r²SCAN gives As2BiIn4Sb in No. 21 (P-4m2 ordering) a cell length a of 6.370 Å, a cell parameter along the b axis of 6.379 Å, a cell parameter along the c axis of 12.84 Å, a ρ of 5.985 g cm⁻³ and a mean nearest-neighbour (NN) spacing of 2.731 Å. GGA-PBEsol predicts that BaO6Sn2Zr in No. 99 has a cell length a of 4.126 Å, a cell parameter along the c axis of 8.325 Å, a ρ of 6.585 g cm⁻³ and a mean nearest-neighbour (NN) spacing of 2.160 Å. GGA-PBEsol gives AlCoS7Y3 in No. 173 a cell length a of 9.372 Å, a cell parameter along the c axis of 6.068 Å, a ρ of 4.152 g cm⁻³ and a mean nearest-neighbour (NN) spacing of 2.386 Å. r²SCAN predicts that C5Si2Ti2W in No. 160 has a cell length a of 3.180 Å, a cell parameter along the c axis of 41.00 Å, a ρ of 5.492 g cm⁻³, a mean nearest-neighbour (NN) spacing of 1.943 Å, a minimum first-shell coordination distance d_min of Si of 1.879 Å and a distance from silicon to the furthest atom in its first coordination sphere of 1.932 Å. r²SCAN predicts that AgBiCa in No. 186 (under 2 GPa pressure) has a cell length a of 4.801 Å, a cell parameter along the c axis of 7.699 Å, a ρ of 7.713 g cm⁻³, a mean nearest-neighbour (NN) spacing of 2.956 Å, a minimum first-shell coordination distance d_min of Bi of 2.878 Å and a distance from bismuth to the furthest atom in its first coordination sphere of 3.531 Å. As measured, AgBiCa (P63mc) at ambient pressure has a = 4.802, c = 7.826 Å (powder XRD). GGA-PBEsol predicts that FePt5Zn4 in No. 123 has a cell length a of 2.810 Å, a cell parameter along the c axis of 17.59 Å, a ρ of 15.46 g cm⁻³ and a mean nearest-neighbour (NN) spacing of 2.649 Å. HSE gives Ge2N4Si in No. 122 (+2% uniaxial strain parallel to [001]) a cell length a of 6.660 Å, a cell parameter along the c axis of 6.723 Å, a ρ of 5.109 g cm⁻³, a mean nearest-neighbour (NN) spacing of 1.771 Å, a minimum first-shell coordination distance d_min of Ge of 1.842 Å and a distance from germanium to the furthest atom in its first coordination sphere of 1.847 Å. r²SCAN gives Bi3In4SbSn4 in No. 215 a cell length a of 7.368 Å, a ρ of 6.985 g cm⁻³ and a mean nearest-neighbour (NN) spacing of 3.168 Å. r²SCAN predicts that Pd2Sn3 in No. 194 has a cell length a of 4.351 Å, a cell parameter along the c axis of 13.13 Å, a ρ of 8.781 g cm⁻³ and a mean nearest-neighbour (NN) spacing of 2.732 Å. r2SCAN+rVV10 gives Se3TeTi2 in No. 156 a cell length a of 3.550 Å, a cell parameter along the c axis of 13.15 Å, a ρ of 5.325 g cm⁻³ and a mean nearest-neighbour (NN) spacing of 2.607 Å. r²SCAN predicts that CaInZn3 in No. 107 (-1% isotropic strain within the (100) plane) has a cell length a of 4.291 Å, a cell parameter along the c axis of 11.14 Å, a ρ of 5.685 g cm⁻³, a mean nearest-neighbour (NN) spacing of 2.678 Å, a minimum first-shell coordination distance d_min of Zn of 2.506 Å and a distance from zinc to the furthest atom in its first coordination sphere of 3.067 Å. GGA-PBEsol gives BrF6Na in No. 166 (remark: doubtful) a cell length a of 5.360 Å, a cell parameter along the c axis of 14.97 Å and an average of the 12 shortest interatomic distances from the Na site of 3.016 Å. r²SCAN gives GeMgS2 in No. 123 a cell length a of 3.748 Å, a cell parameter along the c axis of 5.293 Å, a ρ of 3.598 g cm⁻³ and a mean nearest-neighbour (NN) spacing of 2.646 Å. HSE gives tetragonal SrSnO3 in I4/mcm (at 1.5 GPa) a cell length a of 5.655 Å, a cell parameter along the c axis of 8.195 Å, a ρ of 6.445 g cm⁻³, a mean nearest-neighbour (NN) spacing of 2.153 Å, a minimum first-shell coordination distance d_min of Sr of 2.588 Å and a distance from strontium to the furthest atom in its first coordination sphere of 2.828 Å. In the lab, SrSnO3 (perovskite, Pnma) at ambient pressure shows a density of 6.434 g/cm³ (from unit-cell volume). r²SCAN gives CoNiAl3 in Imm2 (-0.5% biaxial strain in the (100) plane) a cell length a of 2.772 Å, a cell parameter along the b axis of 3.633 Å, a cell parameter along the c axis of 12.71 Å, a ρ of 5.155 g cm⁻³, a mean nearest-neighbour (NN) spacing of 2.389 Å and a minimum first-shell coordination distance d_min of Co of 2.381 Å. HSE06+D3 gives BF2 in P21/c (at 1 GPa) a cell length a of 4.607 Å, a cell parameter along the b axis of 6.530 Å, a cell parameter along the c axis of 6.083 Å, a ρ of 2.147 g cm⁻³, a mean nearest-neighbour (NN) spacing of 1.322 Å and a minimum first-shell coordination distance d_min of B of 1.319 Å. Experiment gives BF2 (P21/c) a = 4.826 Å (single crystal, single-crystal X-ray diffraction, on the paper's own axes). Experiment gives BF2 (monoclinic, P21/c) at ambient pressure a density of 1.92 g/cm³ (calculated from unit cell). r²SCAN gives Pd5Ti3 in No. 123 a cell length a of 3.275 Å, a cell parameter along the c axis of 11.45 Å, a ρ of 9.135 g cm⁻³, a mean nearest-neighbour (NN) spacing of 2.659 Å, a minimum first-shell coordination distance d_min of Ti of 2.608 Å and a distance from titanium to the furthest atom in its first coordination sphere of 3.275 Å. Measurements on Pd5Ti3 (P4/mmm) find a = 3.263, c = 11.436 Å (tetragonal tP8). HSE predicts that CaIn2Te4 in No. 97 (-1.5% isotropic strain within the (001) plane) has a cell length a of 8.110 Å, a cell parameter along the c axis of 7.117 Å, a ρ of 5.535 g cm⁻³, a mean nearest-neighbour (NN) spacing of 2.897 Å, a minimum first-shell coordination distance d_min of In of 2.806 Å and a distance from indium to the furthest atom in its first coordination sphere of 2.806 Å. r²SCAN gives kyanite (Al2O5Si) a cell length a of 5.568 Å, a cell parameter along the b axis of 7.123 Å, a cell parameter along the c axis of 7.851 Å, a ρ of 3.671 g cm⁻³, a mean nearest-neighbour (NN) spacing of 1.717 Å and a minimum first-shell coordination distance d_min of O of 1.623 Å. In experiments on it, a = 7.126, b = 7.852, c = 5.572 Å (single crystal, single-crystal X-ray diffraction, on the paper's own axes) and the density is 3.68 g/cm³ (kyanite, 298 K). HSE06+D3 gives C24H16S2 in No. 14 a cell length a of 6.108 Å, a cell parameter along the b axis of 7.530 Å, a cell parameter along the c axis of 18.58 Å, a ρ of 1.468 g cm⁻³, a mean nearest-neighbour (NN) spacing of 1.201 Å and an interaxial angle β in the conventional cell of 102.7 deg. Experimentally, it has a = 6.148, b = 7.535 Å (single crystal, 293 K, single-crystal X-ray diffraction, on the paper's own axes). r²SCAN predicts that orthorhombic antiperovskite OSiSr3 has a cell length a of 7.153 Å, a cell parameter along the b axis of 10.11 Å, a cell parameter along the c axis of 7.131 Å, a ρ of 3.954 g cm⁻³, a mean nearest-neighbour (NN) spacing of 2.688 Å and a minimum first-shell coordination distance d_min of Si of 3.189 Å. Experiment gives it a = 7.12, b = 10.07, c = 7.12 Å (powder X-ray diffraction, on the paper's own axes). HSE predicts that LaN2OTa in No. 69 (+0.75% isotropic strain within the (001) plane) has a cell length a of 7.946 Å, a cell parameter along the b axis of 8.062 Å, a cell parameter along the c axis of 8.208 Å, a ρ of 9.193 g cm⁻³, a mean nearest-neighbour (NN) spacing of 2.147 Å and a minimum first-shell coordination distance d_min of Ta of 2.044 Å. HSE predicts that CN4Si2 in No. 41 (-1.5% isotropic strain within the (010) plane) has a cell length a of 5.403 Å, a cell parameter along the b axis of 13.98 Å, a cell parameter along the c axis of 4.785 Å, a ρ of 2.283 g cm⁻³, a mean nearest-neighbour (NN) spacing of 1.486 Å and a minimum first-shell coordination distance d_min of Si of 1.689 Å. Experiment gives CN4Si2 (Aea2) a = 5.44, b = 13.58, c = 4.81 Å (powder, diffraction, on the paper's own axes). HSE gives Ag2AlBSe4 in No. 82 a cell length a of 5.869 Å, a cell parameter along the c axis of 10.16 Å, a ρ of 5.404 g cm⁻³ and a mean nearest-neighbour (NN) spacing of 2.263 Å.